Calculated properties

According to r2SCAN meta-GGA, NbCrB$_{4}$ (P6/mmm) has a max. atomic-sphere spin moment m$_{s}$ of 2.39 Bohr magnetons. According to r2SCAN+rVV10, C$_{17}$H$_{18}$O$_{4}$S (P2$_{1}$) has a NN H–O separation of 0.97 Å, a NN C–H separation of 1.08 Å, a d$_{NN}$(C–C) of 1.39 Å, a NN C–O separation of 1.42 Å and a NN O–S separation of 1.44 Å. According to r2SCAN+rVV10, TlScSnTe$_{3}$ (P2$_{1}$/m) has an E$_{hull}$ of 31 meV atom⁻¹, an atomization energy per atom of 3.71 eV/atom, a volumetric mass density of 6.43 g/cm3 and a formation enthalpy with spin-orbit coupling of -0.754 eV/atom. At the r2SCAN meta-GGA level, Co$_{6}$Ge$_{2}$P (P$\bar{6}$2m) shows an average QTAIM atomic volume of Co of 10.7 Å^3, an average QTAIM atomic volume of Ge of 13.5 Å^3 and an average QTAIM atomic volume of P of 12.0 Å^3. According to r2SCAN+rVV10, C$_{12}$H$_{6}$N$_{4}$ (P$\bar{1}$) has a mean atomic volume of 10.3 Å3/atom. Measurements on it find a volume of 10.86 Å³/atom (150 K, diffraction). According to r2SCAN meta-GGA, Hf$_{2}$Ni$_{6}$Pt (C2/m) has an unscreened Drude plasma energy of 3.48 eV, a smallest eigenvalue of the unscreened plasma frequency tensor of 3.20 eV, a lowest plasmon frequency of 13.85 eV, a plasmonic FOM (−Re ε/Im ε) at 633 nm of 0.10, a total solar absorptance of an opaque surface of 38 % and a visible light transmittance of a 10 nm film of 20 %. At the r2SCAN shifted to the HSE06 gap level, CsSbO(OH)4 (P-1) shows a static index of refraction (electronic only) of 1.63, an electronic dielectric constant of 2.65, a refractive index at 589 nm of 1.64, a Δn (long-wavelength limit) of 0.021, a Δn(589 nm) of 0.021 and an Abbe number V$_{d}$ of 58. At the r2SCAN+U shifted to the HSE06 gap level, Lu$_{2}$NiTiO$_{6}$ (R$\bar{3}$) shows an ordinary refractive index at 589 nm of 2.20 and a real part of the refractive index for E ∥ c at 589 nm of 2.19. According to r2SCAN meta-GGA, Rh2HfAl (P4/mmm) has an absorptive part of the interband relative permittivity at 3 eV of 11 and an absorptive part of the interband relative permittivity at 5 eV of 14. According to r2SCAN meta-GGA, Co2CuAl3 (P4/mmm) has a magnetization M of 0.00 μB per atom. At the r2SCAN+U level, ZnV4(PO4)6 (P-1) shows a max. atomic-sphere spin moment m$_{s}$ of 0.83 Bohr magnetons. At the r2SCAN meta-GGA level, BaZn$_{2}$ (C2/m) shows an absorptive part of the interband relative permittivity at 3 eV of 9.3 and an absorptive part of the interband relative permittivity at 5 eV of 3.7. According to r2SCAN meta-GGA, LaCo$_{9}$Si$_{4}$ (I4/mcm) has a B$_{0}$ of 191 GPa. According to r2SCAN+rVV10, KTlBeCl4 (P21/m) has an electron effective mass along the b axis of 1.4 m0, an electron effective mass along a direction 13° from [101] of 2.4 m0 and an electron effective mass along a direction 8° from [10$\bar{1}$] of 3.3 m0. According to r2SCAN meta-GGA, Sc4ZrP5 (Immm) has a reflectivity (450 nm) of 40 %, a reflectivity (550 nm) of 41 %, a reflectivity (633 nm) of 39 % and a reflectivity (650 nm) of 39 %. According to r2SCAN+SOC, C$_{9}$H$_{7}$NO$_{4}$ (P2$_{1}$) has a band gap E$_{g}$ including spin-orbit coupling (r2SCAN) of 2.54 eV. According to r2SCAN+U, manganese(II) metasilicate (I4$_{1}$/a) has a mean atomic volume of 10.1 Å3/atom. In the lab, MnSiO3 (P-1) shows a volume of 11.50 Å³/atom (diffraction). According to r2SCAN meta-GGA, BiGaF$_{6}$ (R$\bar{3}$) has an ab-plane effective electron mass of 0.77 m0 and an electron m* (∥ c) of 0.85 m0. At the r2SCAN meta-GGA level, LaCoGe$_{3}$ (Cmmm) shows a resistivity × MFP, worst axis of 46.7 ×10⁻¹⁶ Ω m² and a spin polarization of the current of 13 %. According to r2SCAN+rVV10, GaBi (C2/m) has a B$_{0}$ of 53 GPa. At the r2SCAN+rVV10 level, Cs$_{2}$CaCdBi$_{2}$ (P$\bar{4}$m2) shows a linear pressure coefficient of E$_{g}$ of 105 meV/GPa, a computed change in band gap per unit volumetric strain of -2.04 eV, a computed dE_g^dir/d ln V of -2.58 eV and an incompressibility K of 19.4 GPa. According to HSE06 hybrid DFT, C4H9N3O6 (P1) has a computed smallest valence-to-conduction band separation at the same k-point of 5.59 eV and a computed electronic band gap E$_{g}$ with SOC included of 5.56 eV. At the r2SCAN meta-GGA level, Nb$_{2}$VGe$_{2}$ (P4/mbm) shows an EFG tensor eigenvalue V$_{zz}$ for Nb of 2.16 ×10²¹ V/m², an EFG asymmetry (Nb) of 0.24, an absolute value of eQV_zz/h at the niobium nucleus of 16.7 MHz, a highest NQR transition frequency for Nb of 2.77 MHz, an EFG tensor eigenvalue V$_{zz}$ for V of 0.20 ×10²¹ V/m² and an EFG asymmetry (V) of 0.00. At the r2SCAN meta-GGA level, MgIrSn (P4/nmm) shows a ΔH$_{f}$ of -0.39 eV/atom. According to HSE06 hybrid DFT, Sc$_{4}$Ti$_{2}$N$_{3}$S$_{3}$ (C2/c) has a computed band gap of 0.00 eV. According to r2SCAN+rVV10, Na$_{3}$InBr$_{4}$ (P2/c) has a ΔH$_{f}$ of -1.50 eV/atom. At the r2SCAN meta-GGA level, CaTaB4 (P6/mmm) shows an absorptive part of the interband relative permittivity at 0.5 eV of 3.6, an absorptive part of the interband relative permittivity at 0.75 eV of 5.8, an absorptive part of the interband relative permittivity at 1 eV of 12, an absorptive part of the interband relative permittivity at 1.25 eV of 17, an absorptive part of the interband relative permittivity at 1.5 eV of 20 and an absorptive part of the interband relative permittivity at 2 eV of 19. According to r2SCAN meta-GGA, Tl$_{3}$Y$_{2}$CrS$_{6}$ (C2/m) has a computed smallest valence-to-conduction band separation at the same k-point of 1.15 eV and a computed electronic band gap E$_{g}$ with SOC included of 0.83 eV. At the HSE06 hybrid DFT level, Ba$_{4}$LaTa$_{3}$O$_{12}$ (Im$\bar{3}$m) shows a computed electronic band gap E$_{g}$ with SOC included of 0.00 eV. At the r2SCAN+rVV10 level, La4Sb2Te (I-42d) shows an unscreened Drude plasma energy of 1.86 eV, a lowest plasmon frequency of 13.81 eV, a total solar absorptance of an opaque surface of 53 %, a visible light transmittance of a 10 nm film of 58 %, a bandwidth of hyperbolic dispersion of 0.00 eV and an absorptive part ε$_{2}$ of the interband dielectric function averaged from 800 to 2500 nm of 31. According to r2SCAN meta-GGA, SrNiAl$_{4}$ (Pmma) has a C$_{abs}$/V of a small sphere in water (400–700 nm) of 11 μm²/μm³ and a C$_{abs}$/V of a small sphere in water (700–1350 nm) of 3.4 μm²/μm³. At the r2SCAN+U+rVV10 level, RbHgMnBr5 (C2/c) shows a valence-band hole effective mass at an angle of 7° to the reciprocal axis a* of 2.2 m0, a hole effective mass at 7° from the c axis of 8.5 m0 and a hole effective mass along b of 50 m0.